{"compound": "PdAuAgCu", "space_group": "P4mm", "system": "(110) surface, 4.0 Å film", "method": "EAM (force field)", "surface formation energy [J/m2]": 1.33}
{"compound": "BaEr2NiO5", "space_group": "Immm", "method": "PBEsol+DMFT", "maximum long-time d-shell magnetic moment in the paramagnetic phase [μB]": 1.822, "largest instantaneous d-electron local moment [μB]": 1.878}
{"compound": "Ga3Al4P2As5", "space_group": "No. 119", "system": "neutral P-on-Ga antisite (P_{Ga}) (next to 2 As and 2 P), 28-atom host supercell, chemical potentials taken from the elemental phases", "method": "PET-OMAD-S+D3(BJ) (machine-learned potential)", "defect formation energy [eV]": 2.18}
{"compound": "BaIr2Sn2", "system": "(010) thin film, thickness: approx. 12 Å, indexing: ordered cell, substitution: Ge for outermost Sn", "method": "DFT-PBEsol", "vacuum work function [eV]": 3.81}
{"compound": "CoCrAs2", "space_group": "No. 31", "system": "(100) surface, 5.2 Å thick film", "method": "r2SCAN+rVV10", "remark": "doubtful: it includes the strain energy of another functional's geometry", "surface formation energy [J/m2]": 1.60}
{"compound": "PdIn", "space_group": "No. 12", "system": "(100) surface, 17.7 Å thick film", "method": "DFT-HSE06", "remark": "doubtful: it includes the strain energy of another functional's geometry", "surface formation energy [J/m2]": 1.37}
{"compound": "As8Te3", "space_group": "No. 12", "system": "neutral vacancy on the As sublattice (V_{As}) (site 3 of 4), 33-atom simulation cell", "method": "rMS-RPBEl", "mean density of states in a window of roughly ±0.4 eV centred on EF [states/eV per atom]": 0.326}
{"compound": "ZrSn2S2Se4", "space_group": "No. 156", "system": "Bi substitutional on Sn (Bi_{Sn}) (next to 3 S and 3 Se), 1/8 substitution", "method": "HSE06+D3(BJ)", "remark": "doubtful", "calculated largest energy gap near the Fermi level [eV]": 0.463, "total spin magnetic moment of the cell [μB]": 0.500, "maximum atom-resolved spin moment [μB]": 0.053}
{"compound": "Y2SiS", "space_group": "I41/amd", "system": "Cl substituting for S, 6.25% Cl", "method": "DFT-HSE06", "mean density of states in a window of roughly ±0.4 eV centred on EF [states/eV per atom]": 0.126}
{"compound": "Ag2Al", "space_group": "C2/c", "system": "(001) surface, 11.5 Å film", "method": "DFT-HSE06", "remark": "doubtful: it includes the strain energy of another functional's geometry", "surface formation energy [J/m2]": 0.81}
{"compound": "ordered W0.875Mo0.125N", "space_group": "No. 3", "method": "optPBE-vdW", "mean density of states in a window of roughly ±0.4 eV centred on EF [states/eV per atom]": 0.522}
{"compound": "Sr2SnPbH12", "space_group": "No. 148", "method": "HSE06+BSE", "optical transition energy (median) [eV]": 4.950}
{"compound": "Mg6In2Ga", "space_group": "No. 71", "method": "DFT-PBEsol", "cell volume per atom [A^3/atom]": 21.5}
{"compound": "ordered Ga0.25Al0.75N", "space_group": "No. 9", "system": "neutral vacancy on the N sublattice (V_{N}) (site 4 of 4), 32-atom simulation cell", "method": "r2SCAN+D4", "calculated largest energy gap near the Fermi level [eV]": 2.244, "calculated energy of the lowest unoccupied state relative to the highest occupied state [eV]": 0.000, "experiment": "Ga0.25Al0.75N (alloy, wurtzite, P63mc): band gap 5.25 eV (film, 300 K, deep-UV photoluminescence)"}
{"compound": "Ni2AuIn4", "space_group": "No. 166", "system": "(10-11) surface, 3.6 Å thick film", "method": "DFT-r2SCAN", "surface formation energy [J/m2]": 0.82}
{"compound": "ordered In2S1.5Se1.5", "space_group": "No. 5", "system": "P substitutional on Se (P_{Se}) (site 2 of 2), 1/9 substitution", "method": "vdW-DF-cx", "calculated energy of the lowest unoccupied state relative to the highest occupied state [eV]": 0.000}
{"compound": "Sc2Ir6B", "space_group": "No. 225", "system": "Nb substitutional on Sc (Nb_{Sc}), 1/8 substitution", "method": "DFT-HSE06", "ΔE_sub [eV]": 0.10}
{"compound": "SrMg8Zn4", "space_group": "No. 12", "system": "neutral vacancy on the Zn sublattice (V_{Zn}), 26-atom host supercell, chemical potentials taken from the elemental phases", "method": "DFT-HSE06", "remark": "doubtful: it includes the strain energy of another functional's geometry", "defect formation energy [eV]": 1.05}
{"compound": "KHSe3", "space_group": "No. 2", "system": "(100) surface, 12.6 Å thick film", "method": "BEEF-vdW", "electron affinity (EA) [eV]": 3.90}
{"compound": "β-PbO", "space_group": "Pbcm", "system": "Ir substituting for Pb, 1 in 16", "method": "DFT-PBEsol", "total spin magnetic moment of the cell [μB]": 1, "maximum atom-resolved spin moment [μB]": 0.752}
{"compound": "Rb2RhF6", "space_group": "No. 164", "system": "(11-20) surface, 8.8 Å thick film", "method": "WC", "net magnetization [μB per atom]": 0.11}
{"compound": "calcium iridate (CaIrO3)", "space_group": "No. 63", "method": "DFT-HSE06", "mean density of states in a window of roughly ±0.4 eV centred on EF [states/eV per atom]": 0.248}
{"compound": "IrCuO4", "space_group": "No. 109", "system": "neutral Cu-on-Ir antisite (Cu_{Ir}), 24-atom simulation cell", "method": "LAK", "mean density of states in a window of roughly ±0.4 eV centred on EF [states/eV per atom]": 0.615}
{"compound": "Pt2Al3", "space_group": "No. 164", "system": "Sn substitutional on Al (Sn_{Al}) (11-fold site), 1/27 substitution", "method": "BEEF-vdW", "mean density of states in a window of roughly ±0.4 eV centred on EF [states/eV per atom]": 0.196}
{"compound": "yttrium lithium fluoride (LiYF4)", "space_group": "No. 88", "system": "(001) surface, 10.7 Å thick film", "method": "DFT-r2SCAN", "VBM depth below vacuum [eV]": 9.20}
{"compound": "gallium selenide (GaSe)", "system": "S substitutional on Se (S_{Se}) (site 1 of 3) in a sheet, 1/18 substitution", "method": "DFT-HSE06", "unit cell dimension a [angstrom]": 3.762, "length of lattice vector b [angstrom]": 22.26, "vertical height h between the lowest and highest atoms [angstrom]": 5.254, "avg. dopant–NN distance (3 neighbors) [angstrom]": 2.356, "per-atom area change ΔA/A0 [%]": -0.368}
{"compound": "RbMnSe2", "space_group": "No. 119", "system": "(100) surface, 5.9 Å thick film", "method": "vdW-DF-cx", "remark": "doubtful: the smearing may have much effect on the result", "net magnetization [μB per atom]": 0.99}
{"compound": "MgLa3Al2", "space_group": "No. 123", "method": "DFT-HSE06", "mean density of states in a window of roughly ±0.2 eV centred on EF [states/eV per atom]": 0.578}
{"compound": "Ba2RuInO6", "space_group": "Fm-3m", "system": "N substituting for O, 1 in 18", "method": "DFT-r2SCAN", "remark": "not the ground state", "total spin magnetic moment of the cell [μB]": 6, "maximum atom-resolved spin moment [μB]": 1.737}
{"compound": "TiSnPtS6", "space_group": "No. 8", "system": "atomically thin sheet, 2-layer", "method": "optB86b-vdW", "VBM depth below vacuum [eV]": 6.24}
{"compound": "SrRuFeO6", "space_group": "No. 149", "system": "(11-20) surface, 10.1 Å thick film", "method": "WC", "remark": "doubtful", "maximum atom-resolved spin moment [μB]": 2.466}
{"compound": "ScZr2Fe", "space_group": "No. 62", "system": "W substitutional on Sc (W_{Sc}), W doping level: 12.5%", "method": "SCAN+rVV10", "mean density of states in a window of roughly ±0.4 eV centred on EF [states/eV per atom]": 1.049}